Simulation summary

formula, symmetry, system, theory, remark, result, observed
Ta6ReAu, Pm-3, (221) surface, r2SCAN meta-GGA, -, specific surface energy 3.0 J/m^2, -
(10-10)-oriented Nb4V3Mn11 surface, "P-3m1, #164", -, r2SCAN meta-GGA, -, specific surface energy 2.1 J/m^2, -
cobalt oxide hydroxide, "Pnma, #62", -, r²SCAN+rVV10, -, atomic volume 7 Å³ per atom, CoO(OH) (P63/mmc): volume = 7.77 Å³/atom (diffraction)
Sc3GaO4, P-1, -, r2SCAN meta-GGA, -, formation energy per atom -3.2 eV per atom, -
(210)-oriented MnAlSi surface, "Pnma, #62", NSP calculation, r2SCAN meta-GGA, -, workfunction 4.3 eV, -
Cu5Ti5Ta4NbO25, "P21, #4", -, r2SCAN meta-GGA, -, calculated energy band gap 1.4 eV, -
InIr2O6, "P21/m, #11", -, r2SCAN meta-GGA, -, magnetization M 0.0 μB/atom, -
Mn2VO(PO4)2, I4cm, -, r²SCAN+U+rVV10, -, compression modulus 58 GPa, -
KBiTc2O6, R3, -, r2SCAN meta-GGA, -, modulus of rigidity 74 GPa; elastic modulus 187 GPa, -
MnTcF6, "P2/c, #13", -, r2SCAN meta-GGA, -, formation energy per atom -2.6 eV per atom, -
NaTiVN3, "Pc, #7", -, r2SCAN meta-GGA, -, "calculated smallest direct band-gap energy E_g,dir 0.92 eV", -
TiTa3O6, R-3, -, r²SCAN+U, -, ρ_calc 8.75 g/cm³, -
Sb2Te2S, R-3m, -, G0W0 from HSE06 with spin-orbit coupling, -, "E_inv (G0W0, negative for inverted bands) 0.08 eV; energy margin of the class assignment at the G0W0 level 0.08 eV", -
ScSnO2, R-3m, (01-12) surface, r2SCAN meta-GGA, -, specific surface energy 0.8 J/m^2, -
Ti3CrC, "P4/mmm, #123", -, r2SCAN meta-GGA, the magnetic order is undecided, maximum local magnetic moment 2.00 μ_B; μ_0M 0.14 T; magnitude of the spin polarization at the Fermi level 43 %; magnetic energy difference ΔE = E_other − E_FM (lowest-energy other order) 1 meV per magnetic atom, -
(22-1)-oriented SrTa2H6 surface, "Cc, #9", -, r2SCAN meta-GGA, perhaps lowered by a distortion, specific surface energy 1.1 J/m^2, -
BaCaPd2O5, "P-1, #2", -, r2SCAN meta-GGA, -, formation energy per atom -1.7 eV per atom, -
Cu6ThO8, Fm-3m, -, r²SCAN+U, -, net magnetization μ₀M with unconstrained spin directions 0.00 T; net magnetization per magnetic atom after relaxation of the spin directions 0.00 μ_B, -
BaZnW2Te6, "P-1, #2", -, r2SCAN meta-GGA, -, formation energy per atom -0.5 eV per atom, -
V3Fe3Sn4, P3m1, -, r2SCAN meta-GGA, -, maximum local magnetic moment 2.79 μ_B; μ_0M 0.52 T; magnitude of the spin polarization at the Fermi level 8 %; magnetic energy difference ΔE = E_other − E_FM (lowest-energy other order) -34 meV per magnetic atom, -
Cu3PdSbSe5, "P-1, #2", -, r²SCAN+rVV10, -, magnetization M 0.0 μB/atom, -
Ti5Mn4, "P-31m, #162", -, DFT (PBEsol), -, ρ_calc 6.47 g/cm³; E_hull (compound itself excluded from the hull) 42 meV atom⁻¹; electronic DOS g(E_F) 1.07 per eV per atom, -
Ti4Cr2Ge5, "Ibam, #72", "double counting: fixed, bands: pbesol, kelvin: 600", "PBEsol+DMFT at 600 K with a fixed double counting, paramagnetic", -, paramagnetic DMFT band gap 0.0 eV; DMFT mass enhancement 1.44; coefficient of the T-linear electronic heat capacity per formula unit in DMFT 29.4 mJ/(mol K²); local magnetic moment at long times in dynamical mean-field theory 0.77 μ_B; DMFT instantaneous local magnetic moment 2.18 μ_B, -
RaOs2O6, P-31m, -, HSE06 hybrid DFT, -, "calculated smallest direct band-gap energy E_g,dir 2.31 eV", -